DFT results

| formula | space group | system | measured | method | remark | result |
|---|---|---|---|---|---|---|
| NbCoGe | P63mc | - | - | PBEsol | without LO-TO splitting | maximum zone-center phonon frequency (no LO-TO splitting) 297 cm-1 |
| La2Ir2Ni | Immm | +1.5% biaxial strain in the (001) plane | - | r²SCAN | without LO-TO splitting | maximum zone-center phonon frequency (no LO-TO splitting) 212 cm-1 |
| Na2CuAg3Cl6 | C2 | -2.4% biaxial strain in the (100) plane | - | PBEsol | - | lowest Γ-point phonon frequency excluding acoustic modes (imaginary reported as negative) 19.18 cm-1 |
| LuInGa2N4 | I-4 | - | - | r2SCAN+D3(BJ)-ATM | - | mean atomic volume 13 Å³/atom |
| ordered Rb0.5Li0.5Cl | P4/nmm | under uniaxial strain of +2.4% in the [001] direction | - | PBEsol+D3(BJ) | - | calculated band-gap energy 4.6 eV |
| Ba2N2F | C2/c | - | - | r2SCAN+SOC | doubtful: it includes the strain energy of another functional's geometry | ΔEf -1.7 eV atom⁻¹ |
| ZrNb3C3 | R3m | - | - | HSE12s | - | mean atomic volume 13 Å³/atom |
| CdBi2HfO6 | R3 | - | - | SevenNet-0 (machine-learned potential) | without LO-TO splitting | maximum zone-center phonon frequency (no LO-TO splitting) 621 cm-1 |
| SnGeS4 | P-42c | on the lattice of SnGeSe4 | - | r²SCAN | - | calculated band-gap energy 1.5 eV |
| Ba2Ga2O5 | C2/m | on the lattice of Ba2In2O5 | - | Hartree-Fock | - | calculated band-gap energy 11.3 eV |
| Mg2Pd | I4/mcm | - | - | WC | doubtful | mean density of states in a window of roughly ±0.2 eV centred on EF 0.261 states/eV per atom |
| K3LaTb2S6 | C2/m | - | - | PBEsol | - | ΔEf -1.9 eV atom⁻¹ |
| LaCo2B2 | I4/mmm | under biaxial strain of -2% in the (001) plane | unstrained LaCo2B2 (I4/mmm): resistivity 70 μΩ cm (polycrystal, 300 K, DC four-probe) | r²SCAN | - | lowest Γ-point phonon frequency excluding acoustic modes (imaginary reported as negative) 123.0 cm-1; ρph(300 K) in the ab plane 23.81 μΩ cm; c-axis ρe-ph at 300 K 17.11 μΩ cm; λep 0.330; conduction-electron mean free path at 300 K 7.078 nm |
| InAlN2 | Pmc21 | - | Al0.5In0.5N (alloy, wurtzite, P63mc): optical gap 2.56 eV (film, sputtered on sapphire, degenerate n-type 10^20-10^21 cm-3, Burstein-Moss shifted) | r2SCAN-L | - | calculated band-gap energy 1.5 eV |
| HfIrSn | F-43m | - | - | optB88-vdW | - | mean atomic volume 21 Å³/atom |
| CaTe2 | I4/mcm | - | - | r²SCAN | - | a-axis length 6.894 Å; c-axis length 7.991 Å; ρ 5.164 g/cm^3; mean nearest-neighbor separation 2.970 Å |
| Ca2WO5 | C2/c | - | - | r²SCAN | - | effective mass of electrons 1.09 m0 |
| LaPdSb | F-43m | - | - | PBEsol | - | effective mass of electrons 0.42 m0 |
| BaAg2O2 | I41/amd | - | - | HSE06 | - | lowest Γ-point phonon frequency excluding acoustic modes (imaginary reported as negative) -31.27 cm-1 |
| kusachiite (Bi2CuO4) | - | - | ordered moment 0.85 μB (for Cu, by neutron diffraction) | HSE06 | not the ground state | largest on-site spin moment 0.712 Bohr magnetons |
| CoAuBi3 | P21/m | under biaxial strain of +2% in the (001) plane | - | r²SCAN | - | maximum distance from Bi to its first-shell neighbors 3.068 Å; lattice strain perpendicular to the (001) planes -2.290 % |
| TiZrB2 | Amm2 | - | - | r2SCAN+rVV10 | - | ΔEf -0.8 eV atom⁻¹ |
| In3BN4 | P-43m | at 3 GPa | - | r²SCAN | doubtful: the gap is so narrow that the bands may be crossed or inverted | calculated minimum vertical band gap 0.723 eV |
| TaVN2 | P31m | - | - | HSE06 | doubtful | calculated band-gap energy 0.3 eV |